Computed values

At the PBEsol+SOC level, Co3Pd5 [P4/mmm, no. 123] shows a DOS within ~0.2 eV of E_F of 1.046 states/eV per atom, a max. atomic spin moment m_s of 1.962 μB and a highest atom-resolved orbital moment m_L in absolute value of 0.102 μB.
Experimentally, Ba2IrO4 (I4/mmm) has an ordered moment of 0.34 μB (for Ir, muon spin rotation). At the PBEsol level, Ba2IrO4 [P2/m, no. 10] shows a DOS within ~0.2 eV of E_F of 0.607 states/eV per atom, a near-E_F spin polarization of -41.03 %, a Hill shear modulus of 37.19 GPa, an E_VRH of 96.58 GPa, a max. atomic spin moment m_s of 0.339 μB and a Poisson's ratio from the Hill-averaged bulk and shear moduli of 0.298.
According to BEEF-vdW, CoGa3Hf4 [Pmm2, no. 25] has a DOS within ~0.2 eV of E_F of 0.631 states/eV per atom.
Experimentally, unstrained YbMn2Ge2 (I4/mmm) has an ordered moment of 3.03 μB (powder, for Mn, 10 K, neutron diffraction). According to PBEsol, YbMn2Ge2 [I4/mmm] (+1.6% biaxial strain in the (001) plane, other dimensions held) (remark: not the ground state; 4f moments left out) has a DOS within ~0.2 eV of E_F of 0.596 states/eV per atom, a near-E_F spin polarization of -29.93 %, a max. atomic spin moment m_s of 2.155 μB, a strain energy E_s of 5.144 meV per atom and an average in-plane stress (tensile positive) of 3.333 GPa.
At the r²SCAN+rVV10 level, Co3Pd2Si5 [P4/mmm] shows a DOS within ~0.2 eV of E_F of 0.697 states/eV per atom.
At the rev-vdW-DF2 level, Cu5InZn4 [P4/mmm, no. 123] (ε_[110] = +1.6%, uniaxial) shows a DOS within ~0.2 eV of E_F of 0.233 states/eV per atom.
According to LAK, CuNi2Sn [F-43m, no. 216] has a DOS within ~0.2 eV of E_F of 0.532 states/eV per atom and an avg. Fermi velocity v_F of 6.450 10⁵ m/s.
At the GAM level, Ru3W [Pm-3m, no. 221] shows a DOS within ~0.2 eV of E_F of 0.945 states/eV per atom and an avg. Fermi velocity v_F of 4.481 10⁵ m/s.
According to vdW-DF, La3Li2Sn2 [Immm, no. 71] has a DOS within ~0.2 eV of E_F of 0.996 states/eV per atom.
According to r2SCAN, Co3NiZr2 [R-3m, no. 166] (under biaxial strain of -0.75% in the (10-10) plane) has a DOS within ~0.2 eV of E_F of 1.200 states/eV per atom, a strain energy E_s of 1.628 meV per atom and an average in-plane stress (tensile positive) of -2.720 GPa.
According to r²SCAN+SOC, Al4CoNi2Ti [P4/mmm, no. 123] has a DOS within ~0.2 eV of E_F of 0.494 states/eV per atom.
According to r2SCAN, Ag2AuSb4 [C2/m, no. 12] (under biaxial strain of +1% in the (001) plane) has a DOS within ~0.2 eV of E_F of 0.469 states/eV per atom, a strain energy E_s of 0.253 meV per atom and an average in-plane stress (tensile positive) of 0.344 GPa.
At the rev-vdW-DF2 level, AlV5 [C2/m, no. 12] shows a DOS within ~0.2 eV of E_F of 1.303 states/eV per atom.
According to r2SCAN, Rh4AuIn3 [P4/mmm] has a DOS within ~0.2 eV of E_F of 0.504 states/eV per atom.
At the optPBE-vdW level, AlHfNiPd [P63mc, no. 186] shows a DOS within ~0.2 eV of E_F of 0.607 states/eV per atom and a total-energy difference E − E_P-3m1 of 12.57 meV per atom.
According to WC, Ag3Hf [P4/nmm, no. 129] has a DOS within ~0.2 eV of E_F of 0.453 states/eV per atom.
At the AM05 level, BiGa [I4/m, no. 87] (at the lattice parameters of InBi) shows a DOS within ~0.2 eV of E_F of 0.451 states/eV per atom.
According to r2SCAN, IrMo3Rh4 [Cmm2, no. 35] has a DOS within ~0.2 eV of E_F of 0.896 states/eV per atom.
At the PBEsol level, CoGeLa [P4/nmm, no. 129] (under biaxial strain of -0.75% in the (001) plane) shows a DOS within ~0.2 eV of E_F of 0.565 states/eV per atom, a near-E_F spin polarization of 31.95 %, a max. atomic spin moment m_s of 0.434 μB, a magnetocrystalline anisotropy energy E_MCA (positive favors an easy axis) of -0.023 meV per atom, a uniaxial magnetocrystalline anisotropy constant K_u (positive for easy axis) of -0.186 MJ/m³ and an orbital magnetic moment μ_L of the most magnetic species of 0.019 μB.
According to SOGGA, Co3Cr2Ir3 [Fmmm, no. 69] (ε_[100] = +1.5%, uniaxial) (remark: doubtful) has a DOS within ~0.2 eV of E_F of 1.001 states/eV per atom, a near-E_F spin polarization of 27.84 % and a max. atomic spin moment m_s of 1.608 μB.
At the SOGGA level, Hf2OsSi2 [C2/m, no. 12] shows a DOS within ~0.2 eV of E_F of 0.382 states/eV per atom.
Experiment gives B2Cr (P6/mmm) an ordered moment of 0.5 μB (for Cr, in a cycloidal order, by neutron scattering, on a very thin sample). At the HSE06 level, AlB2-type B2Cr [P6/mmm, no. 191] (ε_biax = +3% in the (0001) plane, all other strains zero) shows a DOS within ~0.2 eV of E_F of 0.172 states/eV per atom, a near-E_F spin polarization of 7.34 % and a max. atomic spin moment m_s of 2.426 μB.
According to PBEsol, Cr2Ru [Fd-3m] (at 4.5 GPa) has a DOS within ~0.2 eV of E_F of 0.748 states/eV per atom.
At the r2SCAN level, Ti2Nb3Ru5 [P4/mmm] (at 10 GPa) shows a DOS within ~0.2 eV of E_F of 0.837 states/eV per atom.